| formula | symmetry | system | functional | remark | result | measured |
|---|---|---|---|---|---|---|
| Mo2VC | P63/mmc | - | SCAN+rVV10 | - | electronic DOS in a window of about ±0.2 eV centered on the Fermi energy 0.539 states/eV per atom; spin polarisation of the electronic states near the Fermi level 24.36 %; largest on-site spin moment 1.032 Bohr magnetons | - |
| HfMo2O8 | P-3m1 | - | MVS | - | effective mass of electrons 0.91 m0 | - |
| Mg3Ir2RhSn3 | P-62m | - | r²SCAN+SOC | - | volume per atom 17.9 Å3/atom | - |
| Na2CuPS4 | I-4 | - | DFT-PBEsol | - | bulk modulus 36 GPa | - |
| TiZrMoIr | F-43m | - | rMS-RPBEl | - | electronic DOS in a window of about ±0.2 eV centered on the Fermi energy 0.820 states/eV per atom; Fermi-surface average of v_F 3.731 10⁵ m/s | - |
| BaCuYSe3 | P21/m | - | DFT-r2SCAN | without LO-TO splitting | highest phonon wavenumber at q = 0 (without LO–TO splitting) 208 cm-1 | - |
| ordered Ge0.2Si0.8C | I-4m2 | - | DFT-PBEsol | - | isotropic shear modulus μ (Hill approximation) 178.9 GPa; E_VRH 419.8 GPa; C11 488.1 GPa; C12 22.78 GPa; C13 133.3 GPa | - |
| ScAgZnAl | F-43m | with the lattice vectors of ScCuZnAl | BEEF-vdW | - | electronic DOS in a window of about ±0.2 eV centered on the Fermi energy 0.289 states/eV per atom; Fermi-surface average of v_F 7.972 10⁵ m/s; direction-averaged Drude plasma frequency 5.671 eV; bulk resistivity × MFP, directional mean 12.19 10⁻¹⁶ Ω m² | - |
| Ti2Au4Ni2B | I4/mmm | - | HISS | - | magnetic moment per atom 0.42 μB/atom | - |
| Ti2Rh | I4/mmm | - | HISS | - | Fermi-surface average of v_F 5.399 10⁵ m/s | - |
| HgO | R3m | - | DFT (LDA) | - | calculated E_gap 0.00 eV | HgO (Pnma): band gap = 2.2 eV (at an unstated temperature) |
| ZnAlSbTe | R3m | +1% strain applied along the [1-100] axis | DFT-r2SCAN | - | strain energy per atom 0.686 meV atom⁻¹; tension-positive uniaxial stress 0.757 GPa | - |